First-principles data

Formula	Symmetry	System	Functional	Remark	Result	lab value
NbNi3	Pm-3m	-	PBEsol	-	electronic density of states near the Fermi level (within about 0.2 eV) 1.901 states/eV per atom; average vF 1.566 10⁵ m/s; spin polarisation in the vicinity of the Fermi level 17.72 %; maximum local spin moment 0.161 μ_B	-
NaTaN2	I-42d	-	HSE06	-	calculated band-gap energy 3.75 eV	-
LaZnAs	P3m1	-	PBEsol	-	product of resistivity and electron mean free path along the c direction 151.3 10⁻¹⁶ Ω m²; Hill-averaged Poisson ratio 0.235; longitudinal sound velocity vl (polycrystalline) 4.247 km s⁻¹; speed of sound (shear waves, polycrystal) 2.498 km s⁻¹; θD from elastic constants 294.1 K; average vF 4.062 10⁵ m/s	-
La3YCo4	Imm2	-	MACE-MPA-0 (machine-learned potential)	-	Hill shear modulus 19.62 GPa; VRH-averaged elastic modulus E 53.81 GPa; highest Gamma-point phonon wavenumber of the calculated cell 281.3 cm^-1; energy relative to the composition-weighted average of LaCo and YCo in their P63/mmc forms 3.201 meV per atom; Hill-averaged Poisson ratio 0.372; longitudinal sound velocity vl (polycrystalline) 3.696 km s⁻¹	-
Cs2TlPO4	Imm2	-	GW (G0W0 from r2SCAN)	-	calculated band-gap energy 5.55 eV	-
RbKPdCl4	Pmmm	-	MS2	doubtful: it includes the strain energy of another functional's geometry	ΔEf -1.50 eV/atom	-
TaO	R-3m	at 8 GPa	vdW-DF3-opt1	-	cell volume per atom 10.6 Å3/atom	TaO (Fm-3m) at ambient pressure: volume 10.50 Å³/atom (diffraction)
BeHg2ZnS4	P3m1	-	PET-OMAD-S (machine-learned potential)	-	cell volume per atom 20.7 Å3/atom	-
Ca2BiIO6	R3	-	GAM	-	B0 55 GPa	-
TaPd2Ni	P4/mmm	-3.6% biaxial strain in the (001) plane, other dimensions held	HSE06	-	calculated band-gap energy 0.00 eV	-
tetragonal BiOBr	-	-	PBEsol+U	-	cell volume per atom 21.0 Å3/atom	volume 20.64 Å³/atom (diffraction)
AuGaSe2	P42/m	(110) plane strained biaxially by -1%	PBEsol	-	total energy per atom referenced to zero strain 0.627 meV per atom; mean in-plane stress (negative in compression) -0.334 GPa	-
Li2SrSnSe4	I-42m	-	r2SCAN	-	static dielectric constant κ 10.8	-
NaTe	R3m	-	r2SCAN	-	cell volume per atom 32.3 Å3/atom	-
hexagonal-diamond Ge	P63/mmc	-	PBEsol	-	B0 68 GPa	Ge (Fd-3m): bulk modulus 77.2 GPa (isothermal)
InGa2AlAs4	Pmm2	(001) plane strained biaxially by -0.8%	HSE06	-	maximum distance from As to its first-shell neighbors 2.605 Å; εzz (z normal to the (001) plane) 0.737 %	-
B4AsBi3	I-42m	-	LDA	-	cell volume per atom 17.9 Å3/atom	-
Cd3Zn5O8	P3m1	-	r2SCAN	without LO-TO splitting	highest Γ-point phonon frequency 581 cm^-1	-
AcRhH6	R-3m	(0001) plane strained biaxially by -1%	r2SCAN	-	lowest Γ-point phonon frequency excluding acoustic modes (imaginary reported as negative) 85.93 cm^-1	-
Pd2InTi	P4/mmm	-	PBEsol	-	electronic density of states near the Fermi level (within about 0.2 eV) 0.605 states/eV per atom; average vF 3.331 10⁵ m/s	-
RbNaTeCl6	P312	-	PET-MAD-S 1.6 (machine-learned potential)	-	ΔEf -1.41 eV/atom	-
RbScGeCl6	P312	-0.75% biaxial strain in the (10-10) plane	r2SCAN+rVV10	-	calculated band-gap energy 3.39 eV	-
NaLiAg2Sr2S4	Cm	-	LDA	doubtful: it includes the strain energy of another functional's geometry	ΔEf -1.33 eV/atom	-
NaYOsH6	F-43m	-	r2SCAN+rVV10+SOC	-	cell volume per atom 9.5 Å3/atom	-